First-principles data

PBEsol predicts that P-site Bi ($\mathrm{Bi_{P}}$) in BeGePAs [I2$_{1}$2$_{1}$2$_{1}$, No. 24] (1 in 16) has a calculated widest gap near the Fermi level of 0.517 eV and a calculated gap between filled and empty levels of 0.517 eV.
Experiment gives undoped GaS (P63/mmc) a band gap of 2.5 eV. r²SCAN+rVV10 gives Ca substituting for Ga in β-GaS [P63/mmc] (1 in 16) a calculated widest gap near the Fermi level of 0.679 eV and a calculated gap between filled and empty levels of 0.679 eV.
AM05 gives InAl6P4As3 [R3m] a calculated widest gap near the Fermi level of 1.163 eV and a calculated gap between filled and empty levels of 1.163 eV.
HISS gives a neutral O interstitial ($\mathrm{O_{i}}$) in BaMnS$_{2}$O$_{8}$ [P321, No. 150] (36-atom cell) a calculated widest gap near the Fermi level of 7.393 eV, a calculated gap between filled and empty levels of 7.393 eV, a net spin moment of the cell of 15 μB and a largest spin moment on one atom of 4.445 μB.
HSE06 predicts that Mn-site vanadium in ilmenite CoMnO$_{3}$ (1 in 8) (remark: doubtful) has a calculated widest gap near the Fermi level of 2.134 eV.
In experiments on LiI (Fm-3m), the band gap is 6.1 eV (NaCl structure). HSE06 gives rock salt LiI a calculated widest gap near the Fermi level of 5.217 eV and a calculated gap between filled and empty levels of 5.217 eV.
HSE06 gives a neutral F-site vacancy ($\mathrm{V_{F}}$) in rhombohedral CsPbF$_{3}$ (30-atom cell) a calculated widest gap near the Fermi level of 2.281 eV, a calculated gap between filled and empty levels of 1.131 eV, a net spin moment of the cell of 1 μB and a largest spin moment on one atom of 0.254 μB.
HSE06 gives Al$_{6}$P$_{2}$AsSb$_{3}$ [P3m1, No. 156] a calculated widest gap near the Fermi level of 0.860 eV and a calculated gap between filled and empty levels of 0.860 eV.
HSE06 gives a neutral Te-on-Se antisite (site 3 of 3) in ZnInGaSe3Te [P1] (35-atom cell) a calculated widest gap near the Fermi level of 1.934 eV and a calculated gap between filled and empty levels of 1.934 eV.
As measured, undoped SnPSe3 (P21/c) has a band gap of 1.73 eV (single crystal). PBEsol predicts that Se-site S ($\mathrm{S_{Se}}$) (site 2 of 3) in SnPSe$_{3}$ [P2$_{1}$/c, No. 14] (1 in 24) has a calculated widest gap near the Fermi level of 1.207 eV and a calculated gap between filled and empty levels of 1.207 eV.
HISS+SOC gives Cd6SSe5 [P31m] a calculated widest gap near the Fermi level of 1.928 eV and a calculated gap between filled and empty levels of 1.928 eV.
rVV10 gives a neutral Cl interstitial ($\mathrm{Cl_{i}}$) in LiZnCl$_{3}$ [C2/m, No. 12] (30-atom cell) a calculated widest gap near the Fermi level of 3.086 eV and a calculated gap between filled and empty levels of 0.389 eV.
r²SCAN predicts that Ca-site Ag ($\mathrm{Ag_{Ca}}$) in Ca$_{2}$TeF$_{2}$ [I4/mmm, No. 139] (1 in 10) has a calculated widest gap near the Fermi level of 1.525 eV and a calculated gap between filled and empty levels of 0.000 eV.
HISS gives BaLa2RuO6 [R-3] (remark: doubtful) a calculated widest gap near the Fermi level of 3.176 eV.
PBE0 predicts that Te-site Se ($\mathrm{Se_{Te}}$) (next to 4 Hg) in Mg$_{3}$Hg$_{2}$ZnTe$_{6}$ [P3m1, No. 156] (1 in 18) has a calculated widest gap near the Fermi level of 1.639 eV and a calculated gap between filled and empty levels of 1.639 eV.
r²SCAN gives nitrogen at the oxygen position (N_O) (1-fold site) in MoPO5 [P4/n, tetragonal] (x_N = 10%) a calculated widest gap near the Fermi level of 1.381 eV and a calculated gap between filled and empty levels of 0.791 eV.
HSE06 gives La-site Gd ($\mathrm{Gd_{La}}$) in pyrochlore La$_{2}$Zr$_{2}$O$_{7}$ (1 in 8) a calculated widest gap near the Fermi level of 5.364 eV, a calculated gap between filled and empty levels of 5.364 eV, a net spin moment of the cell of 7 μB and a largest spin moment on one atom of 6.921 μB.
SOGGA11-X gives 2H-CuAlO$_{2}$ a calculated widest gap near the Fermi level of 5.917 eV and a calculated gap between filled and empty levels of 5.917 eV.
As measured, undoped AgInTe2 (I-42d) has a band gap of 0.96 eV. HSE06 gives In-site Ge ($\mathrm{Ge_{In}}$) in chalcopyrite AgInTe$_{2}$ (12.5% Ge) a calculated widest gap near the Fermi level of 0.354 eV and a calculated gap between filled and empty levels of 0.000 eV.
As measured, SrTiO3 (perovskite, I4/mcm) has a band gap of 3.25 eV (single crystal, 8 K, time-gated photoluminescence). HSE06 gives Ca substituting for Ti in tetragonal SrTiO3 [I4/mcm] (1 in 8) a calculated widest gap near the Fermi level of 2.743 eV, a calculated gap between filled and empty levels of 0.000 eV, a net spin moment of the cell of 2 μB and a largest spin moment on one atom of 0.346 μB.
HSEsol gives Ni-site In ($\mathrm{In_{Ni}}$) in weberite Na$_{2}$NiFeF$_{7}$ (1 in 4) (remark: not the ground state) a calculated widest gap near the Fermi level of 3.087 eV, a calculated gap between filled and empty levels of 0.000 eV, a net spin moment of the cell of 25 μB and a largest spin moment on one atom of 4.123 μB.
Experiment gives undoped HfSiO4 (amorphous) a band gap of 6.0 eV. HISS predicts that Hf-site vanadium in hafnon (HfSiO$_{4}$) (12.5% V) has a calculated widest gap near the Fermi level of 4.662 eV, a calculated gap between filled and empty levels of 4.662 eV, a net spin moment of the cell of 1 μB and a largest spin moment on one atom of 0.950 μB.
PBEsol gives GeSiO4 [P2221] a calculated widest gap near the Fermi level of 4.493 eV and a calculated gap between filled and empty levels of 4.493 eV.
In experiments on SnS0.8Se1.2 (alloy, P-3m1), the optical gap is 1.53 eV (300 K, piezoreflectance). TPSSh gives Sn$_{5}$S$_{4}$Se$_{6}$ [P3m1, No. 156] a calculated widest gap near the Fermi level of 1.114 eV and a calculated gap between filled and empty levels of 1.114 eV.